Simulation summary

formula & symmetry & case & theory & remark & result & experiment \\
\hline
Al2B4N3P3 & Cm, #8 & -1% biaxial strain in the (001) plane & PBE+D3(BJ) & - & DOS near E_F (about ±0.4 eV) 0.090 states/eV per atom; E(ε) − E(0) 2.102 meV per atom; average of the two in-plane principal stresses (tension taken as positive) -2.486 GPa & - \\
ordered SnS0.5Se1.5 & C2, #5 & - & MACE-MPA-0 (machine-learned potential) & - & cell volume per atom 31.7 A^3/atom & - \\
Ge2Au2Te5 & P-3m1, #164 & - & rVV10 & - & enthalpy of formation -0.04 eV per atom & - \\
Fe2Na3F7 & I4/mmm, #139 & - & PBE+U & - & enthalpy of formation -2.73 eV per atom & - \\
NaLiAs2Se4 & Cm & +2% uniaxial strain along [010], other dimensions held & mBJ & - & calculated energy gap 0.67 eV & - \\
VHfCN & R3m, #160 & - & DFT-PBE & - & cell volume per atom 10.5 A^3/atom & - \\
ordered In0.5Ga0.5N & P3m1, #156 & - & PET-OMat-S (machine-learned potential) & - & cell volume per atom 13.9 A^3/atom & - \\
In3PAs2 & Pmm2 & -2% biaxial strain in the (001) plane & MACE-MPA-0 (machine-learned potential) & - & cell volume per atom 28.2 A^3/atom & - \\
cubic HfO2 & Fm-3m, #225 & - & MACE-MPA-0+D3(BJ) (machine-learned potential) & - & G_H 117.4 GPa; E_Hill 306.1 GPa; E − E(Pca21) 40.73 meV per atom; Poisson's ratio ν_H in the Hill approximation 0.303; polycrystalline P-wave velocity 6.185 km/s; transverse wave speed c_T in a polycrystalline solid 3.287 km/s & HfO2 (P21/c): shear modulus = 109.2 GPa (powder, sonic resonance at room temperature); HfO2 (phase not stated): Young's modulus = 220 GPa, Poisson's ratio = 0.2 \\
ScBN2 & P3m1, #156 & - & DFT-PBEsol & - & enthalpy of formation -0.80 eV per atom & - \\
CaCu5-type Pt5Nd & - & +1% uniaxial strain along [0001] & revPBE & - & calculated energy gap 0.00 eV & - \\
NbVO4 & I-4m2, #119 & -0.75% uniaxial strain along [001] & DFT-PBE & - & net magnetization 0.31 Bohr magnetons per atom & - \\
Fe5Mn & P-3m1, #164 & +1.5% biaxial strain in the (0001) plane, other dimensions held & MEAM (force field) & - & E(ε) − E(0) 6.162 meV per atom; average of the two in-plane principal stresses (tension taken as positive) 5.366 GPa & - \\
vacancy-ordered double perovskite Cs2TeCl6 & - & at 2 GPa & r2SCANh & - & calculated minimum direct band gap 3.486 eV & - \\
Nb2Ti3N5 & R-3m, #166 & at 6 GPa & DFT (LDA) & - & cell volume per atom 9.4 A^3/atom & - \\
rock-salt TiC & - & at 2.5 GPa & DFT-PBEsol & - & unit-cell edge length a 4.280 angstrom; theoretical density 5.074 g/cm³; mean nearest-neighbour distance 2.140 angstrom; min. C–1NN distance 2.140 angstrom; maximum first-shell bond length around carbon 2.140 angstrom; volume strain ε_V -0.910 % & TiC (cubic, Fm-3m) at ambient pressure: density = 4.9 g/cm³; TiC (fcc, Fm-3m) at ambient pressure: a = 4.329 Å \\
Ge3Sn2SiN8 & Pm, #6 & - & DFT-PBEsol & - & unit-cell edge length a 8.171 angstrom; lattice parameter b 3.154 angstrom; cell parameter along the c axis 8.252 angstrom; theoretical density 5.296 g/cm³; mean nearest-neighbour distance 1.835 angstrom; ∠(a, c) of the conventional cell 118.6 degrees & - \\
In3GaAl2N6 & P3m1 & +0.75% uniaxial strain along [1-100] & PET-MAD-S 1.6+D3(BJ) (machine-learned potential) & - & E(ε) − E(0) 0.445 meV per atom; axial stress under uniaxial loading (tensile positive) 1.545 GPa & - \\
alpha-AlLiO2 & R-3m, #166 & +1% biaxial strain in the (11-20) plane & PET-MAD-S 1.6 (machine-learned potential) & - & cell volume per atom 8.1 A^3/atom & unstrained AlLiO2 (P41212): volume = 10.52 Å³/atom (diffraction) \\
TaNbCo6 & P4/mmm & +2.25% shear strain between [110] and [001] & DFT-PBE & - & E(ε) − E(0) 3.194 meV per atom; shear component of the stress tensor 3.775 GPa & - \\
SnCuSi2O6 & C2/c & - & SevenNet-0 (machine-learned potential) & - & cell volume per atom 13.2 A^3/atom & - \\
HfNBr & - & 2D slab, +1% biaxial strain in its plane & DFT-PBEsol & - & ionization potential 6.15 eV & - \\
MoWSeTe3 & P3m1, #156 & -2.4% biaxial strain in the (0001) plane, other dimensions held & GLLB-SC & - & calculated minimum direct band gap 1.196 eV & - \\
Ni4B3 & Pnma, #62 & - & DFT-PBEsol & - & DOS near E_F (about ±0.4 eV) 0.336 states/eV per atom & - \\
OsHf & Pm-3m, #221 & +2% biaxial strain in the (111) plane, other dimensions held & rev-vdW-DF2 & without LO-TO splitting & highest Γ-point phonon frequency 147 1/cm & - \\
cubic ZrBaO3 & - & +3% biaxial strain in the (001) plane, other dimensions held & GW (G0W0@PBEsol) & - & calculated minimum direct band gap 4.708 eV & unstrained ZrBaO3 (cubic perovskite, Pm-3m): smallest direct gap = 4.86 eV (UV-visible transmittance) \\
ordered Mg0.75Zn0.25O & Pmm2, #25 & - & DFT-PBEsol & - & low-frequency dielectric constant 8.8 & - \\
ZnPtAs2 & R3m & - & PET-MAD-S 1.6 (machine-learned potential) & - & wavenumber of the lowest-lying optical phonon at the Brillouin zone centre (negative if imaginary) 50.35 1/cm & - \\
BiMnTe3 & C2/m, #12 & - & DFT (LDA) & - & net magnetization 0.00 Bohr magnetons per atom & - \\
ordered WS1.25Se0.75 & P3m1, #156 & -0.5% biaxial strain in the (0001) plane & PBE+D3(BJ) & - & unit-cell edge length a 3.181 angstrom; cell parameter along the c axis 24.79 angstrom; theoretical density 8.660 g/cm³; mean nearest-neighbour distance 2.447 angstrom; min. Se–1NN distance 2.517 angstrom; maximum first-shell bond length around selenium 2.524 angstrom & - \\
NbAs & I41md, #109 & +3% biaxial strain in the (100) plane, other dimensions held & DFT-PBEsol & - & E(ε) − E(0) 33.68 meV per atom; average of the two in-plane principal stresses (tension taken as positive) 10.06 GPa & - \\
ReMoS2Se2 & - & 2D slab, -0.8% biaxial strain in its plane & DFT-PBE & - & calculated energy gap 0.00 eV & - \\